DFT results

| Formula | Case | Method | V/N [Å^3/atom] | measured |
|---|---|---|---|---|
| 21R-silicon carbide | under uniaxial strain of +1.5% in the [1-100] direction | PET-MAD-S 1.6 (machine-learned potential) | 10.5 | unstrained SiC (P3m1): volume 10.34 Å³/atom (diffraction) |